FeBr2 (P-3m1): calculated and measured properties

Cohesive energy. Calculations give 3.33 eV/atom with r2SCAN+rVV10 and 3.16 eV/atom with DFT (r2SCAN). Measurements give 3.09 eV per atom (heats of formation).

Lattice constant a. Calculations give 3.731 Å with DFT (PBE), 3.794 Å with PBE0, 3.664 Å with vdW-DF3-opt2, 3.749 Å with rVV10, 3.671 Å with optB86b-vdW, 3.677 Å with rev-vdW-DF2, 3.795 Å with BEEF-vdW, 3.737 Å with HSEsol, 3.735 Å with r2SCAN+rVV10, 3.76 Å with DFT (r2SCAN), 3.795 Å with hybrid DFT (HSE06), 3.562 Å with DFT (LDA), 3.706 Å with OFR2 and 3.712 Å with optB88-vdW. In the lab it is 3.78 Å (CdI2 type), 3.74 Å (CdI2 type) and 3.75 Å (CdI2 type).

Lattice constant c. Calculations give 6.516 Å with r2SCAN0, 6.477 Å with DFT (r2SCAN), 7.192 Å with DFT (PBE), 6.202 Å with vdW-DF-cx, 6.534 Å with HSEsol, 7.071 Å with hybrid DFT (HSE06), 6.297 Å with OFR2, 6.149 Å with rVV10, 6.19 Å with optB88-vdW, 6.189 Å with optB86b-vdW, 6.015 Å with DFT (LDA), 6.186 Å with rev-vdW-DF2, 6.139 Å with vdW-DF3-opt2 and 7.073 Å with PBE0. Experiment gives 6.171 Å (CdI2 type), 6.223 Å (CdI2 type), 6.17 Å (CdI2 type) and 6.23 Å.

Net moment. Calculations give 1.333 μB/atom with r2SCAN0, 1.333 μB/atom with DFT (r2SCAN) and 1.333 μB/atom with DFT (PBE). In the lab it is 1.416 μB (saturation moment per atom, in a saturating field, 4.2 K, magnetization above the metamagnetic transition at 3.15 T).

Volume. Calculations give 24.24 Å³/atom with DFT (PBEsol), 26.68 Å³/atom with r2SCANh, 22.03 Å³/atom with DFT (LDA), 26.7 Å³/atom with MACE-MPA-0 (a learned potential that was trained on PBE), at its own relaxed structure and not DFT's, 26.48 Å³/atom with DFT (r2SCAN), 29.39 Å³/atom with PBE0, 29.4 Å³/atom with hybrid DFT (HSE06), 30.7 Å³/atom with PBE+U, 27.35 Å³/atom with BEEF-vdW, 26.34 Å³/atom with HSEsol, 28.9 Å³/atom with DFT (PBE), 24.95 Å³/atom with rVV10, 23.76 Å³/atom with vdW-DF-cx and 24.08 Å³/atom with optB86b-vdW. Experiment gives 25.63 Å³/atom (293 K, diffraction).

Formation energy. Calculations give -0.48 eV/atom with BEEF-vdW, -1.021 eV/atom with hybrid DFT (HSE06), -0.724 eV/atom with DFT (r2SCAN), -0.433 eV/atom with DFT (PBE), -0.379 eV/atom with DFT (PBEsol), -0.271 eV/atom with DFT (LDA), -0.757 eV/atom with PBE+U, -0.48 eV/atom with BEEF-vdW, with its ensemble's spread, -1.029 eV/atom with PBE0, -1.199 eV/atom with r2SCAN0, -0.397 eV/atom with rVV10, -0.46 eV/atom with optB88-vdW, -0.718 eV/atom with PET-OMATPES (a learned potential that was trained on r2SCAN), at its own relaxed structure and not DFT's and -0.447 eV/atom with revTPSS. Measurements give -251 kJ/mol, or -0.867 eV/atom (formation enthalpy, 298 K), -249.8 kJ/mol, or -0.863 eV/atom (formation enthalpy, 298 K), -248.95 kJ/mol, or -0.86006 eV/atom (formation enthalpy, 298.15 K) and -58.7 kcal/mol, or -0.848 eV/atom (formation enthalpy).